Simulation summary

compound	space group	system	observed	theory	remark	result
tetragonal MoHfO₄	I4₁/amd	(110) surface plane, slab thickness = 7.0 Å	-	N12	doubtful: it includes the strain energy of another functional's geometry	surface energy 1.32 J/m²
cubic BaFeO3	Pm-3m	Co substituting for Fe, 1 in 7	-	DFT-r2SCAN	-	density of states within about 0.4 eV of the Fermi level 0.163 states/eV per atom; spin polarisation near the Fermi level 15.36 %; net spin moment of the cell 25 μB; largest spin moment on one atom 3.132 μB
tetragonal CuPd₅Se₈	I4̄m2	neutral antisite copper on the palladium sublattice (6-fold site), 28-atom supercell, elemental reference states	-	DFT-PBEsol	-	formation energy 0.70 eV
hexagonal Al₁₀Mn₃	P6₃/mmc	rhenium atom occupying a manganese lattice site, 1 in every 6 substituted	-	DFT-PBEsol	-	density of states within about 0.4 eV of the Fermi level 0.487 states/eV per atom; spin polarisation near the Fermi level 7.93 %; net spin moment of the cell 3.664 μB; largest spin moment on one atom 0.968 μB
B-type Gd₂O₃	-	scandium atom occupying a gadolinium lattice site (site 1 of 3), 1 in every 12 substituted	-	DFT-PBEsol	doubtful: a label or description may not fit the structure that was computed	mean distance from the doped site to its 7 nearest neighbours 2.382 Å
monoclinic GaIn₇P₇As	Pm	neutral indium vacancy (site 6 of 7), 32-atom supercell, elemental reference states	-	DFT (LDA)	doubtful: it includes the strain energy of another functional's geometry	formation energy 4.30 eV
monoclinic Mg₃SSe₂	Cc	(010) surface plane, slab thickness = 18.6 Å	-	DFT (LDA)	-	ionization energy 6.38 eV
Hf2AlGe4	P-4m2	Nb substituting for Hf, 1 in 8	-	r2SCAN+SOC	-	density of states within about 0.4 eV of the Fermi level 0.245 states/eV per atom
La3Zn2Sn2	Immm	neutral Zn vacancy, 35-atom cell, from the pure elements	-	DFT-HSE06	doubtful: it includes the strain energy of another functional's geometry	formation energy 1.29 eV
Fr2NiCl6	Fm-3m	(110) surface, 14.5 Å film	-	HISS+SOC	-	calculated smallest direct gap 2.480 eV
YTiPt6	P4/mmm	-	-	DFT-r2SCAN	-	lattice constant a 4.017 Å; lattice constant c 8.004 Å
monoclinic Tl₂MgSiTe₂Se₂	C2	-	-	DFT-HSE06	-	calculated band gap 1.30 eV
CrB-type MnB	-	(001) surface plane, slab thickness = 17.6 Å	-	DFT-PBEsol	-	surface energy 3.52 J/m²
L12 Ni3Fe	Pm-3m	Pt substituting for Ni, 1 in 24	-	DFT-PBEsol	-	lattice constant a 3.507 Å; mean distance from the doped site to its 12 nearest neighbours 2.529 Å; change in volume per atom 1.682 %
orthorhombic ordered Mg₀.₅Cd₀.₅S	Pna2₁	(010) surface plane, slab thickness = 12.2 Å	-	HSE12	-	electron affinity 3.36 eV
monoclinic InLa₃O₃	C2/m	neutral native oxygen interstitial, 28-atom supercell, elemental reference states	-	DFT (LDA)	doubtful: it includes the strain energy of another functional's geometry	formation energy -4.78 eV
tetragonal Ga₃Pt₄ScLa₂	P4̄m2	neutral platinum vacancy (site 3 of 3), 30-atom supercell, elemental reference states	-	DFT-PBEsol	-	formation energy 2.75 eV
orthorhombic MoW₂HfSi₈	Fmmm	arsenic atom occupying a silicon lattice site (next to 1 Mo, 5 Si and 4 W), 1 in every 16 substituted	-	DFT-r2SCAN	-	density of states within about 0.4 eV of the Fermi level 0.257 states/eV per atom
tetragonal Sn₂In₄Au₃	I4̄m2	neutral carbon interstitial defect, 45-atom supercell	-	DFT-r2SCAN	-	largest shift of a host atom 0.564 Å
Zn4S3Te	Amm2	Bi substituting for Te, 1 in 4	-	DFT-r2SCAN	-	lattice constant a 3.879 Å; lattice constant b 7.947 Å; lattice constant c 11.30 Å; mean distance from the doped site to its 4 nearest neighbours 2.605 Å; change in volume per atom 0.348 %
cubic Al₂Yb	Fd3̄m	cadmium atom occupying an aluminum lattice site, 1 in every 16 substituted	-	DFT-r2SCAN	doubtful	substitution energy 0.51 eV
tetragonal Ga₃CuIr₄La₂	P4̄m2	-	-	SG4	-	density of states within about 0.4 eV of the Fermi level 0.477 states/eV per atom
beta-GaNaO₂	-	-	volume = 13.12 Å³/atom (diffraction)	r2SCAN+rVV10	-	volume 12.9 Å³ per atom
orthorhombic Sr₅Ge₂Sb	Fmmm	neutral strontium vacancy (14-fold site), 32-atom supercell, elemental reference states	-	DFT-PBEsol	-	formation energy 1.14 eV
hexagonal Cu₃Co₂Zr₃	P6̄2m	-	-	HSEsol	-	calculated band gap 0.00 eV
monoclinic Zn₅S₂SeTe₂	Cm	(010) surface plane, slab thickness = 8.1 Å	-	PET-MAD-S 1.6 (machine-learned potential)	-	surface energy 0.37 J/m²
trigonal AlHgCsF₆	P312	neutral fluorine vacancy, 27-atom supercell, elemental reference states	-	DFT-PBEsol	-	formation energy 3.76 eV
LaYbO3	Pnma	neutral O vacancy (4-fold site), 40-atom cell	-	DFT-PBEsol	doubtful	density of states within about 0.4 eV of the Fermi level 3.078 states/eV per atom
monoclinic InAuSSe	Cm	-	-	DFT-PBEsol	-	density of states within about 0.4 eV of the Fermi level 0.248 states/eV per atom; shear modulus (Hill average) 10.91 GPa; Young's modulus (Hill average) 30.44 GPa; Poisson's ratio (Hill average) 0.396; longitudinal speed of sound in a polycrystal 3.054 km/s; transverse speed of sound in a polycrystal 1.269 km/s
orthorhombic BiAgSF₂	Cmcm	-	-	SevenNet-l3i5 (machine-learned potential)	-	volume 21.1 Å³ per atom
tetragonal AlScGe	P4/nmm	neutral antisite aluminum on the germanium sublattice, 24-atom supercell	-	DFT-HSE06	-	density of states within about 0.4 eV of the Fermi level 0.398 states/eV per atom
tetragonal CrTa₂	I4/mmm	(001) surface plane, slab thickness = 19.3 Å	-	PBEsol+DMFT	-	largest lasting moment of a d shell in the paramagnet 0.292 μB; largest instantaneous moment of a d shell 1.858 μB; mass enhancement of the quasiparticles 1.132